Calculated properties

According to optB88-vdW, Co7Ge2Si2 (P3m1) (+2% biaxial strain in the (10-10) plane) has a density of states within about 0.4 eV of the Fermi energy of 1.045 states/eV per atom, a spin polarization ratio near the Fermi energy of -12.64 % and a highest spin moment of any atom of 0.582 μ_B.
According to PET-OMat-S (machine-learned potential), ordered Sn$_{0.25}$Si$_{0.75}$C (#38) ([001] axis strained uniaxially by +3%) has an atomic volume of 12.1 Å³ per atom.
At the PBEsol level, ordered In$_{0.5}$Ga$_{0.25}$Al$_{0.25}$Sb (#115) (biaxially strained by +1.2% in the (001) plane) shows an atomic volume of 32.0 Å³ per atom.
According to LDA, WSSe (#8) (remark: doubtful) has an electron band mass of 0.47 m0.
At the PET-OMat-S+D3(BJ) (machine-learned potential) level, MgGeSb$_{2}$ (#33) shows an enthalpy of formation of 0.01 eV per atom.
According to PBEsol, ordered Sn$_{0.5}$Si$_{0.5}$C (#115) (biaxially strained by -1% in the (100) plane) has a lowest zone-center optical phonon frequency (negative if imaginary) of 231.1 cm⁻¹, an average electronic part of the relative permittivity of 8.433 and a directionally averaged long-wavelength refractive index of 2.904.
According to PBE, a 2D sheet of BiSbS$_{3}$ has an E$_{vac}$ − E$_{CBM}$ of 5.28 eV.
According to RPBE, VCsBr$_{3}$ (#194) (biaxially strained by +1.5% in the (10-10) plane) (remark: not the ground state) has a net spin moment of 0.60 Bohr magnetons per atom.
At the PBEsol level, ordered HfGe$_{0.5}$Si$_{0.5}$O$_{4}$ (#82) shows a calculated smallest valence-to-conduction band gap at the same k-point of 4.630 eV.
At the rev-vdW-DF2 level, SnS (Pmn21) shows an atomic volume of 24.8 Å³ per atom. Experiment gives SnS (Pnma) a volume of 24.19 Å³/atom (diffraction).
According to MACE-MPA-0 (machine-learned potential), Al$_{2}$CuCo (#156) has a lowest zone-center optical phonon frequency (negative if imaginary) of 32.74 cm⁻¹.
At the PET-OMAD-S (machine-learned potential) level, MoHfN$_{2}$ (#187) (remark: without LO-TO splitting) shows a highest phonon wavenumber at q = 0 (without LO–TO splitting) of 577 cm⁻¹.